crystal & space group & system & method & remark & result & expt. \\
\hline
Hf$_{2}$O$_{6}$Ti & No. 139 & 8 GPa & DFT (PBEsol) & - & a-axis length 3.480 Å; c 14.77 Å; volumetric mass density 9.299 g cm⁻³; mean nearest-neighbour distance 2.121 Å & - \\
Al$_{2}$InN$_{4}$Y & No. 123 & constrained to the ScInAl$_{2}$N$_{4}$ lattice & PET-OMat-S+D3(BJ) (machine-learned potential) & - & K$_{0}$ 271 GPa & - \\
Al$_{3}$As$_{2}$Sb & No. 44 & - & DFT (PBE) & doubtful: it includes the strain energy of another functional's geometry & formation energy -0.4 eV/atom & - \\
AsInLa & No. 109 & - & DFT (PBE) & - & computed band-gap energy 0.0 eV & - \\
AlB$_{7}$Sb$_{8}$ & No. 187 & - & PBE+D3(BJ) & - & volumetric mass density 4.929 g cm⁻³; mean nearest-neighbour distance 2.178 Å; a-axis length 7.615 Å; c 7.224 Å; avg. 1NN shell distance (Sb site) 2.172 Å & - \\
LaNaO$_{6}$Sn$_{2}$ & No. 121 & +1% biaxial strain parallel to (110) & DFT (PBEsol) & - & strain energy 2.199 meV atom⁻¹; average in-plane stress (σ$_{xx}$ + σ$_{yy}$)/2 (tensile > 0) 2.951 GPa & - \\
Sr & No. 229 & - & rSCAN & - & V/N 56 Å³/atom & Sr (Fm-3m): volume 56.32 Å³/atom (diffraction) \\
NbSbTe$_{4}$ & No. 187 & [1$\bar{1}$00] axis strained uniaxially by -1.2% & DFT (LDA) & - & DOS near E$_{F}$ (about ±0.2 eV) 0.866 states/eV per atom; strain energy 0.402 meV atom⁻¹; uniaxial stress σ (positive in tension) -0.413 GPa & - \\
BaSrAs4O12 & P2/m & - & MACE-MPA-0 (machine-learned potential) & - & K$_{0}$ 104 GPa & - \\
SrFeO2 & P4/mmm & +0.8% biaxial strain in the (001) plane & WC & - & DOS near E$_{F}$ (about ±0.2 eV) 0.487 states/eV per atom; ⟨v$_{F}$⟩ 3.458 10⁵ m/s; DOS spin polarization near E$_{F}$ -62.94 %; maximum atom-resolved spin moment 2.682 μ_B; strain energy 1.730 meV atom⁻¹; average in-plane stress (σ$_{xx}$ + σ$_{yy}$)/2 (tensile > 0) 2.385 GPa & unstrained SrFeO2 (P4/mmm): ordered moment 3.6 μB (for Fe, 10 K, neutron powder diffraction) \\
AlFeLa$_{2}$O$_{6}$ & No. 123 & - & AM05 & - & DOS near E$_{F}$ (about ±0.2 eV) 0.252 states/eV per atom; DOS spin polarization near E$_{F}$ -58.72 %; maximum atom-resolved spin moment 2.142 μ_B & - \\
O$_{8}$Si$_{3}$Sn & No. 5 & - & DFT (PBEsol) & - & formation energy -2.5 eV/atom & - \\